Computed values

According to HISS, hexagonal WMo₄C₅ (P-6m2, No. 187) has a calculated VBM–CBM gap of 0.00 eV. According to MS-B86bl, tetragonal CrCu₅ (P4/mmm, No. 123) (remark: not the ground state; doubtful) has a density of states N(E) averaged over approximately EF ± 0.2 eV of 0.529 states/eV per atom. At the r²SCAN level, tetragonal NaAg₄Br₅ (I4/mmm, No. 139) (+0.8% biaxial strain in the (001) plane) shows a strain-induced change in total energy of 0.578 meV per atom and an average in-plane stress (tensile positive) of 0.461 GPa. At the r²SCAN level, α-Ge₃N₄ (+3.6% biaxial strain in the (11-20) plane) shows a lowest optical-branch frequency at the BZ center (negative for an imaginary mode) of 121.8 1/cm, an ε∞ (isotropic average) of 5.036 and a directionally averaged long-wavelength refractive index of 2.244. Experiment gives unstrained Ge3N4 (Fd-3m) a refractive index of 2.4 (Brillouin scattering combined with laser ultrasonics).